Calculated properties

Measurements on YTaO4 (P2/c) find a volume of 12.21 Å³/atom (diffraction). GGA-PBE predicts that M'-type yttrium orthotantalate has a volume of 12.6 Å^3/atom.
PBE+D3(BJ) gives YTe3 [Cmcm] a volume of 28.8 Å^3/atom.
r²SCAN predicts that ordered In$_{0.25}$Al$_{0.75}$P [#121] has a volume of 21.7 Å^3/atom.
As measured, YSe (Fm-3m) has a volume of 23.76 Å³/atom (diffraction). PET-MAD-S 1.6 (machine-learned potential) predicts that yttrium monoselenide [#71] has a volume of 23.9 Å^3/atom.
r²SCAN gives ZnCdBe$_2$Te$_2$Se$_2$ [#8] a volume of 23.9 Å^3/atom.
PET-OMat-S (machine-learned potential) predicts that W2Cr2P3N [P3m1] has a volume of 12.6 Å^3/atom.
Experiment gives LaMn2Si2 (I4/mmm) a volume of 18.03 Å³/atom (diffraction). GGA-PBEsol predicts that LaMn2Si2 [I4/mmm] has a volume of 16.5 Å^3/atom.
MACE-MPA-0 (machine-learned potential) gives Sc$_2$CS [#156] a volume of 19.2 Å^3/atom.
MACE-MPA-0 (machine-learned potential) gives RbCd3HgAs3 [Pmm2] a volume of 28.3 Å^3/atom.
GGA-PBEsol gives AlInO$_3$ [#8] a volume of 11.6 Å^3/atom.
GGA-PBEsol predicts that Al$_3$Mo$_3$Si$_2$Ge [#5] has a volume of 14.3 Å^3/atom.
PET-OMat-S (machine-learned potential) predicts that Mg4PdZn [C2/m] has a volume of 18.6 Å^3/atom.
PET-OMat-S (machine-learned potential) predicts that Ta2NbWO8 [Imm2] has a volume of 12.3 Å^3/atom.
GGA-PBE gives NbTiGe$_4$ [#22] a volume of 16.3 Å^3/atom.
As measured, Ta2O5 (Pmmm) has a volume of 12.73 Å³/atom (diffraction). GGA-PBE predicts that tantalum(V) oxide [#59] has a volume of 13.9 Å^3/atom.
Experiment gives Lu2Si2O7 (C2/m) a volume of 12.51 Å³/atom (293 K, diffraction). GGA-PBEsol predicts that C-type lutetium disilicate has a volume of 12.6 Å^3/atom.
LDA+U gives WCu$_2$S$_2$Se$_2$ [#42] a volume of 21.0 Å^3/atom.
PET-OMAD-S+D3(BJ) (machine-learned potential) gives Bi2Sb2SeTe5 [P2/m] a volume of 29.7 Å^3/atom.
GGA-PBE predicts that Cd2Hg3SeTe4 [Imm2] has a volume of 35.8 Å^3/atom.
PET-OMat-S+D3(BJ) (machine-learned potential) gives CuLiCl$_2$ [#156] a volume of 19.1 Å^3/atom.
GGA-PBE gives ordered PdSe$_{0.5}$Te$_{0.5}$ [#187] a volume of 20.6 Å^3/atom.
PET-OMat-S (machine-learned potential) predicts that WTa [#221] has a volume of 17.1 Å^3/atom.
GGA-PBEsol predicts that CuZrSi$_2$ [#129] has a volume of 15.1 Å^3/atom.
GFN1-xTB (tight binding) gives ordered Sn$_{0.125}$Si$_{0.375}$Ge$_{0.5}$ [#38] a volume of 18.4 Å^3/atom.